formula, space group, system, functional, remark, result, measured
Au4N3Cl3, C2, +2% uniaxial strain along [010], DFT-PBEsol, -, maximum first-shell bond length around chlorine 2.501 Å, -
monoclinic MnZnSe₂, C2/m, "biaxial ε_∥ = +1%, (001) plane", DFT-PBEsol, -, calculated VBM–CBM gap 0.00 eV, -
tetragonal Hf₄TaN₅, I4/mmm, -, LAK, doubtful: it includes the strain energy of another functional's geometry, formation energy from the elements -1.61 eV per atom, -
Bi2RuFeO6, Pmm2, -, DFT-PBEsol, doubtful, a 3.780 Å; b-axis length 7.527 Å; lattice parameter c 4.586 Å; crystallographic density D_x 8.537 g/cc; nearest-neighbor distance averaged over all atoms 1.987 Å, -
rhombohedral Ca₃Ni₇B₂, R3̄m, -, DFT-PBE, -, largest local magnetic moment (spin contribution) 0.000 μ_B, -
rhombohedral MgHfSb₂, R3̄m, -, DFT (LDA), -, formation energy from the elements -0.36 eV per atom, -
WC-type niobium mononitride, -, -, PET-OMAD-S (machine-learned potential), -, bulk modulus K 295 GPa, "NbN (hexagonal epsilon-NbN, P63/mmc): bulk modulus 373.3 GPa (ceramic, 300 K, ultrasonic interferometry)"
trigonal AlBNSb, P3m1, -, DFT (LDA), without LO-TO splitting, maximum zone-center phonon frequency (no LO-TO splitting) 890 cm⁻¹, -